Calculated properties

[r2SCAN meta-GGA] D022 Pt₃V, iron-on-vanadium substitution, sublattice concentration 1/9: substitution energy = 1.27 eV
[HSE06 hybrid DFT] PbClI (P4/nmm), (100) surface, 7.1 Å film: VBM depth below vacuum = 7.24 eV
[DFT (PBEsol)] MoRu₆V (Amm2): DOS within ~0.4 eV of E_F = 1.119 states/eV per atom, ΔH_mix relative to VRu₃ (P63/mmc) and MoRu₃ (P63/mmc) = 10.64 meV atom⁻¹
[r²SCAN+rVV10] Ni₅Pd(101̄0) surface (P3̄m1), 8.8 Å thin film: DOS within ~0.2 eV of E_F = 0.954 states/eV per atom, spin polarization P close to the Fermi level = -69.10 %, largest local magnetic moment (spin contribution) = 1.015 μB
[r²SCAN+SOC] Rh₃ScY₂ (Cmmm) (remark: doubtful): DOS within ~0.2 eV of E_F = 0.372 states/eV per atom
[r²SCAN+rVV10] RuCo4Ni2 (I4mm), neutral Co vacancy (next to 4 Co, 4 Ni and 4 Ru), 35-atom cell, from the pure elements: formation energy = 1.80 eV
[r²SCAN+D3(BJ)-ATM] Al₂ClITe₂ (Cm), silicon-on-aluminum substitution (next to 1 Cl), sublattice concentration 1/12: computed width of the largest electronic gap close to E_F = 1.478 eV, computed ε(lowest unoccupied) − ε(highest occupied) = 0.000 eV
[r2SCAN meta-GGA] NbPt₃ (P2₁/m): a = 4.894 Å, b-axis lattice constant = 5.570 Å, unit-cell parameter c = 9.342 Å, lattice angle β of the conventional cell = 100.7 °; vs measured: b = 5.537 Å (on the paper's own axes)
[HSE06 hybrid DFT] CsRhS2 (C2/m): crystal density = 5.620 g/cm^3, mean nearest-neighbour distance = 2.654 Å, average bond length from S to its 3 closest atoms = 2.418 Å
[DFT (PBEsol)] tetragonal BFe₂ (I4/mcm): net magnetic moment μ = 1.12 μB per atom; vs measured: saturation moment per atom = 1.27 μB (0 K, absolute saturation)
[HSE06 hybrid DFT] Br₆Cs₂Ta(110) surface (Fm3̄m), 15.1 Å thin film (remark: doubtful: it includes the strain energy of another functional's geometry): E_surf = 0.05 J m-2
[PET-OMat-S (machine-learned potential)] Bi₄U₃Y (Pm3̄m): E_form = -0.08 eV atom⁻¹
[r2SCAN meta-GGA] Ag₆AlGa (P4/mmm), magnesium-on-silver substitution (next to 8 Ag and 4 Ga), sublattice concentration 1/24: a = 4.084 Å, unit-cell parameter c = 8.065 Å, mean dopant–neighbour distance over the 12 closest atoms = 2.893 Å, per-atom volume change ΔV/V_0 = 0.190 %
[DFT (PBEsol)] GeO₆Ti₂(110) surface (C2/c), 7.7 Å thin film: VBM depth below vacuum = 8.00 eV
[r²SCAN+D4] O₄SiZn₂ phase II, carbon-on-oxygen substitution, sublattice concentration 1/16: substitution energy = 7.72 eV
[HSEsol] Ru6IrAg (P4/mmm): DOS within ~0.4 eV of E_F = 0.890 states/eV per atom
[DFT (PBEsol)] Co₄Fe₅Si₃ (Imm2): crystal density = 7.795 g/cm^3, mean nearest-neighbour distance = 2.393 Å, a = 3.919 Å, b-axis lattice constant = 11.76 Å, unit-cell parameter c = 5.541 Å, average bond length from Fe to its 8 closest atoms = 2.398 Å
[BEEF-vdW] Pt₅V₃ (Amm2) (remark: doubtful: it includes the strain energy of another functional's geometry): E_form = -0.43 eV atom⁻¹
[MACE-MPA-0 (machine-learned potential)] Ga₂O₆ScY (P3̄): transverse elastic wave velocity in the polycrystal = 3.896 km/s, Debye characteristic temperature from elastic data = 566.1 K
[AM05] N₆OP₄(010) surface (Pnnm), 10.3 Å thin film: E_vac − E_CBM = 4.04 eV
[r2SCAN meta-GGA] Ge₂Si₇Sn (Imm2), gallium-on-silicon substitution (site 4 of 7), sublattice concentration 1/35: a = 3.939 Å, b-axis lattice constant = 3.959 Å, unit-cell parameter c = 28.16 Å, mean dopant–neighbour distance over the 4 closest atoms = 2.410 Å, per-atom volume change ΔV/V_0 = 0.282 %
[r2SCAN meta-GGA] GeIn₂N₄Zn (I4̄2m): a = 4.774 Å, unit-cell parameter c = 9.396 Å, crystal density = 6.571 g/cm^3, mean nearest-neighbour distance = 1.970 Å, shortest interatomic distance = 1.878 Å
[HSE06 hybrid DFT] Pt₅Sc₂Zn(100) surface (Pbam), 8.3 Å thin film: DOS within ~0.2 eV of E_F = 0.273 states/eV per atom
[r2SCAN meta-GGA] Ba₃Nb₂O₉Sr (P3̄m1), zirconium-on-niobium substitution, sublattice concentration 1/4: computed width of the largest electronic gap close to E_F = 3.209 eV, computed ε(lowest unoccupied) − ε(highest occupied) = 0.000 eV